DFT results

DFT-PBE run on Ta3Nb2VN6 (space group Pm), -1% (100) biaxial strain finished: average volume per atom = 10 Å³ per atom
DFT-PBEsol run on Ba2CoSe2O6Cl2 (space group Pnnm), -0.5% strain applied along the [010] axis finished: average volume per atom = 17 Å³ per atom [experiment: unstrained Ba2CoSe2O6Cl2 (Pnnm): volume = 17.72 Å³/atom (293 K, diffraction)]
SevenNet-0 (machine-learned potential) run on MnRuPt3Ni3 (space group P4mm), +1% biaxial strain in the (001) plane (remark: doubtful: it relaxed to a cell whose proportions differ from the given one's by over 8%) finished: average volume per atom = 13 Å³ per atom
PET-OMat-S+D3(BJ) (machine-learned potential) run on BaCaTi2O6 (space group Amm2) finished: average volume per atom = 13 Å³ per atom
MACE-MPA-0 (machine-learned potential) run on In5GaAlN7 (space group R3m), -2.4% biaxial strain in the (0001) plane finished: average volume per atom = 14 Å³ per atom
rev-vdW-DF2 run on MoReTe4 (space group P-3m1) finished: average volume per atom = 25 Å³ per atom
DFT-PBE run on InGaNAs (space group R3m), +1.2% (0001) biaxial strain finished: average volume per atom = 20 Å³ per atom
PET-OMat-S (machine-learned potential) run on Ru5Rh (space group Pmm2), +1% (001) biaxial strain finished: average volume per atom = 14 Å³ per atom
DFT-PBEsol run on ordered Si0.5Ge0.5 (space group C2/c) finished: average volume per atom = 21 Å³ per atom
DFT-r2SCAN run on Si2GeSn (space group Pmm2) finished: average volume per atom = 24 Å³ per atom
DFT-PBEsol run on TiFeO3 (space group R3c) finished: average volume per atom = 10 Å³ per atom [experiment: TiFeO3 (R-3): volume = 10.53 Å³/atom (diffraction)]
PBE+U run on AgCoVO4 (space group Pnma) finished: average volume per atom = 12 Å³ per atom
revPBE+D3(BJ) run on AlN (aluminium nitride), -1% (10-10) biaxial strain finished: average volume per atom = 10 Å³ per atom [experiment: unstrained AlN (P63mc): volume = 10.43 Å³/atom (diffraction)]
DFT-PBEsol run on olivine LiCdPO4 finished: average volume per atom = 12 Å³ per atom [experiment: LiCdPO4 (Pna21): volume = 11.54 Å³/atom (diffraction)]
PBE+D3(BJ) run on WSnS4 (space group P-6m2), -2.4% (0001) biaxial strain finished: average volume per atom = 19 Å³ per atom
MS2 run on zinc-blende CdSe (space group F-43m) finished: average volume per atom = 28 Å³ per atom [experiment: CdSe (P63mc): volume = 28.05 Å³/atom (diffraction)]
DFT-PBE run on Li2Co3NbO8 (space group P63mc), -1.2% strain applied along the [11-20] axis finished: average volume per atom = 10 Å³ per atom
DFT-r2SCAN run on Ti3Nb3Al2C4 (space group P-3m1), -1% (0001) biaxial strain finished: average volume per atom = 13 Å³ per atom
DFT-PBE run on InAl3N3As (space group P3m1) finished: average volume per atom = 15 Å³ per atom
MACE-MPA-0 (machine-learned potential) run on PbMgSe2 (space group R-3m), at 1 GPa finished: average volume per atom = 25 Å³ per atom
DFT (LDA) run on B2NAs (space group R3m) finished: average volume per atom = 10 Å³ per atom
optB88-vdW run on HfNCl (space group R-3m), +0.5% biaxial strain in the (0001) plane finished: average volume per atom = 17 Å³ per atom
MACE-MPA-0+D3(BJ) (machine-learned potential) run on Al8Te3Se3S2 (space group P3m1) finished: average volume per atom = 26 Å³ per atom
DFT-PBEsol run on CoCu2Al3 (space group Fmm2), at 10 GPa finished: average volume per atom = 12 Å³ per atom